Computed values

## IrRuO4 (Cmmm)
optB88-vdW results
volume: 10.8 Å3/atom

## Si4SnGe3 (P-43m)
PET-OMAD-S (machine-learned potential) results
volume: 22.6 Å3/atom

## MgZnO2 (Pmc2_1)
MACE-MPA-0+D3(BJ) (machine-learned potential) results
volume: 12.0 Å3/atom

## In2PSb (P3m1)
PET-OMAD-S (machine-learned potential) results
volume: 29.8 Å3/atom

## Co3Al2Fe (P-3m1)
EAM (force field) results
volume: 12.4 Å3/atom

## TeSeO6 (P2_1/c)
PBE results
volume: 11.4 Å3/atom

## IrInBi (F-43m)
PET-OMAD-S (machine-learned potential) results
volume: 22.7 Å3/atom

## tetragonal AgGaS2
SevenNet-l3i5+D3(BJ) (machine-learned potential) results
volume: 21.3 Å3/atom
lab value: volume = 21.15 Å³/atom (diffraction)

## defect chalcopyrite ZnGa2Se4
PBE results
volume: 25.1 Å3/atom

## SiGeO4 (P6_3mc)
MACE-MPA-0+D3(BJ) (machine-learned potential) results
volume: 19.1 Å3/atom

## MgZnCd4O6 (Cm)
PBE+D3 results
remark: doubtful: the cell isn't fully relaxed
volume: 15.2 Å3/atom

## RuNiSi2 (P21)
MACE-MPA-0 (machine-learned potential) results
volume: 12.2 Å3/atom